First-principles data

## Cs2CaSiO4 (space group #29)
r2SCAN results
formation energy per atom: -2.67 eV/atom

## lithium nickel oxide (LiNiO2) (space group #141)
r2SCAN+U results
formation energy per atom: -1.48 eV/atom
experiment: LiNiO2 (R-3m): formation enthalpy -593.2 kJ/mol (powder, 298 K, high-temperature oxide melt drop solution calorimetry)

## Nb6AlSb (space group Pm-3)
r2SCAN results
formation energy per atom: -0.29 eV/atom

## Be2TiN2 (space group #164)
r2SCAN results
formation energy per atom: -1.23 eV/atom

## CaIn7Sn (space group #42)
r2SCAN results
formation energy per atom: -0.16 eV/atom

## Sr3PbSe4 (space group #139)
r2SCAN+rVV10 results
formation energy per atom: -1.96 eV/atom

## ScNbB4 (space group Immm)
r2SCAN results
formation energy per atom: -0.95 eV/atom

## HoZn2 (space group #74)
r2SCAN results
formation energy per atom: -0.46 eV/atom

## MgAl2Si2 (space group I-42d)
r2SCAN results
formation energy per atom: 0.02 eV/atom

## Lu2AgAuO4 (space group #10)
r2SCAN results
formation energy per atom: -2.45 eV/atom

## HfSe2I2 (space group #12)
r2SCAN+rVV10 results
formation energy per atom: -0.96 eV/atom

## SrCa2Pd (space group #63)
PBEsol results
formation energy per atom: -0.39 eV/atom